Calculated properties

DFT (r2SCAN) run on antiperovskite Sc3InC in Pm-3m finished: calculated bandgap energy = 0.00 eV
DFT (r2SCAN) run on Al₂CrMoNb₂V₂ in Pmn2₁, 2/2 superlattice finished: density = 6.799 g cm⁻³, mean nearest-neighbour distance = 2.491 angstrom, cell parameter a = 4.950 angstrom, b = 6.790 angstrom, unit cell dimension c = 7.116 angstrom, mean nearest-neighbour (NN) distance of molybdenum for a coordination number of 14 = 2.882 angstrom
PET-MAD-S 1.6 (machine-learned potential) run on Sr2Cu2AlGaN2 in P4mm, 1 + 1 superlattice finished: bulk elastic modulus = 81 GPa
DFT (PBEsol) run on V2CrAl in P42/mmc finished: density of electronic states g(E) within roughly 0.4 eV on either side of the Fermi level = 1.229 states/eV per atom
DFT (PBEsol) run on YCo3Ni2 in P6/mmm finished: density = 8.120 g cm⁻³, mean nearest-neighbour distance = 2.460 angstrom, cell parameter a = 4.781 angstrom, unit cell dimension c = 3.957 angstrom, mean nearest-neighbour (NN) distance of cobalt for a coordination number of 8 = 2.402 angstrom
hybrid DFT (HSE06) run on Ta3Te in Pm-3n finished: density of electronic states g(E) within roughly 0.4 eV on either side of the Fermi level = 0.406 states/eV per atom
BEEF-vdW run on CrB-type BV finished: density of electronic states g(E) within roughly 0.4 eV on either side of the Fermi level = 0.334 states/eV per atom
PET-OMAD-S (machine-learned potential) run on Au₂PdSe in Cmcm finished: Hill shear modulus = 12.32 GPa, aggregate Young's modulus Y (VRH) = 35.27 GPa, largest normal-mode wavenumber at the simulation cell's Brillouin-zone center = 235.0 1/cm, polycrystalline Poisson's ratio ν (Hill average) = 0.432, longitudinal acoustic velocity (polycrystalline average) = 2.749 km s⁻¹, polycrystalline shear wave velocity = 0.951 km s⁻¹
DFT (PBEsol) run on Zr2NbVC2N2 in P2/m, 2 + 2 superlattice finished: heat of formation = -1.06 eV atom⁻¹
r2SCANh run on ordered Si₀.₅Ge₀.₅O₂ in I-4, 3/3 superlattice finished: calculated bandgap energy = 6.01 eV
hybrid DFT (HSE06) run on AgGaSeS in P-4m2, 2 + 2 superlattice finished: density = 5.135 g cm⁻³, mean nearest-neighbour distance = 2.418 angstrom, cell parameter a = 3.864 angstrom, unit cell dimension c = 12.50 angstrom, mean nearest-neighbour (NN) distance of selenium for a coordination number of 4 = 2.538 angstrom, mean nearest-neighbour (NN) distance of sulfur for a coordination number of 4 = 2.442 angstrom
TM run on Ni finished: density of electronic states g(E) within roughly 0.4 eV on either side of the Fermi level = 1.309 states/eV per atom, spin polarization near the Fermi level = -72.97 %, max. atomic spin moment m_s = 0.689 μB; vs experimental value: ordered moment = 0.62 μB (for Ni, neutron scattering)
DFT (r2SCAN) run on Sr2LiCuP2 in Pmm2, 2 + 2 superlattice finished: mean atomic volume = 21.6 Å^3/atom
TM run on B2 AlPd in Pm-3m finished: mean atomic volume = 14.1 Å^3/atom
DFT (r2SCAN) run on AuCd₂Co₂RhTa₂ in P-4m2, 1/1 superlattice finished: net magnetization = 0.29 μ_B/atom
DFT (PBEsol) run on Ba₂NbO₆Ta in P4/mmm, 1/1 superlattice finished: heat of formation = -2.99 eV atom⁻¹
DFT (PBEsol) run on NbPd4 in I4/m finished: calculated bandgap energy = 0.00 eV
LDA+SOC run on Hf4CN2 in I-4m2 (remark: doubtful: it includes the strain energy of another functional's geometry) finished: heat of formation = -1.54 eV atom⁻¹
PET-OMat-S (machine-learned potential) run on ordered ZnSe₀.₅S₀.₅ in P-4m2, 4/4 superlattice finished: mean atomic volume = 21.9 Å^3/atom
hybrid DFT (HSE06) run on CaIr₂O₆Sr in Amm2, 1/1 superlattice finished: mean atomic volume = 11.7 Å^3/atom
vdW-DF run on AlCV₂ MAX phase in P6₃/mmc finished: density of electronic states g(E) within roughly 0.4 eV on either side of the Fermi level = 0.563 states/eV per atom
OFR2 run on tetragonal BiBrO in P4/nmm (remark: doubtful: it includes the strain energy of another functional's geometry) finished: heat of formation = -1.29 eV atom⁻¹; vs experimental value: formation enthalpy = -297 kJ/mol, or -1.03 eV/atom
SevenNet-l3i5 (machine-learned potential) run on FeNi₄ in I4/m finished: mean atomic volume = 10.9 Å^3/atom
DFT (r2SCAN) run on ordered HgSe₀.₂₅Te₀.₇₅ in P3m1 finished: density = 7.688 g cm⁻³, mean nearest-neighbour distance = 2.786 angstrom, cell parameter a = 4.582 angstrom, unit cell dimension c = 15.02 angstrom, mean nearest-neighbour (NN) distance of mercury for a coordination number of 4 = 2.810 angstrom
WC run on AgAuPdSe in Amm2, 1/1 superlattice finished: density of electronic states g(E) within roughly 0.4 eV on either side of the Fermi level = 0.311 states/eV per atom
hybrid DFT (HSE06) run on AlAu₂Ga₄InLa₂ in Pmm2, 2/2 superlattice finished: calculated bandgap energy = 0.00 eV
DFT (r2SCAN) run on Ir₂Ta₃Zr₃ in R32 finished: heat of formation = -0.46 eV atom⁻¹
GW (G0W0@r2SCAN) run on Ca₂In₂S₅, free-standing 2D crystal, bilayer, 0° twist, S over deeper-lying S finished: calculated E_g^dir = 2.332 eV
SCAN+rVV10 run on CNb₂ in P-3m1 finished: calculated bandgap energy = 0.00 eV; vs experimental value: NbC0.5 (alloy, orthorhombic): band gap = 0 eV (a metal, no gap)
DFT (r2SCAN) run on Cd₄SSeTe₂ in I-4 finished: mean atomic volume = 30.9 Å^3/atom
DFT (r2SCAN) run on ZrSnSi2O8 in P2/c, 2 + 2 superlattice finished: strong-absorption onset (α = 10 μm⁻¹) = 4.564 eV, spectral reflectance at 589 nm = 11.74 %, real refractive index (589 nm) = 2.042, optical constant k at λ = 589 nm = 0.000, real refractive index (193 nm) = 2.321, optical constant k at λ = 193 nm = 0.411
WC run on MoWPt4Pd4 in P21/m, 2 + 2 superlattice finished: density of electronic states g(E) within roughly 0.4 eV on either side of the Fermi level = 0.780 states/eV per atom